DFT results

CuPt-type Ga2AsSb, substitutional Ge impurity at the As site, 1 of 7 replaced by DFT (r2SCAN) (remark: doubtful) => density of states within about 0.4 eV of the Fermi level 0.127 states/eV per atom
orthorhombic CrFeAs2 (Pmc21, no. 26), (010) slab, film 12.1 angstroms in thickness by DFT (PBEsol) => work function 3.87 eV
Cs2SnI6 double perovskite, (111) slab, film 13.9 angstroms in thickness by PBE+D3 => electron affinity 5.32 eV
orthorhombic In2PBr (Pmn21, no. 31) by HSE06@PBE (remark: doubtful: the k-points may have missed a band edge, or a crossing of bands) => calculated band gap 0.71 eV
wurtzite HgS (P63mc), (10-10) surface, 7.2 Å film by WC => calculated smallest direct gap 1.000 eV [experimental value: bulk HgS (P3221): band gap = 2.0 eV]
cubic CoNi3Al4 (Im-3m, no. 229), neutral B interstitial, 32-atom supercell, referenced to the pure elements by DFT (PBEsol) => formation energy 2.54 eV
rock-salt NaF by MACE-MPA-0 (machine-learned potential) => volume 13.3 Å³ per atom [experimental value: volume = 12.44 Å³/atom (303 K, diffraction)]
monoclinic In3Ga3S2Se4 (Cm, no. 8), two-dimensional crystal, 2 monolayers by HSE06@PBE => calculated band gap 1.82 eV
rhombohedral Ge3Si3N8 (R-3m, no. 166) by DFT (PBEsol) => volume 9.2 Å³ per atom
trigonal Zn6P3BrCl2 (P31m, no. 157) by PBEsol+D3(BJ) (remark: doubtful: the cell and its end members may not have kept one structure) => energy of mixing from Zn2PBr and Zn2PCl in the P3m1 structure 0.303 meV/atom
orthorhombic MnCo2Au (Pmm2, no. 25), (110) slab, film 8.6 angstroms in thickness by DFT (PBE) => mean distance to the nearest neighbour 2.460 Å, distance between the film's outermost nuclei 6.687 Å, shortest distance between two atoms 2.319 Å
monoclinic Al4PAsSb2 (Cm, no. 8) by DFT (PBEsol) => calculated band gap 0.39 eV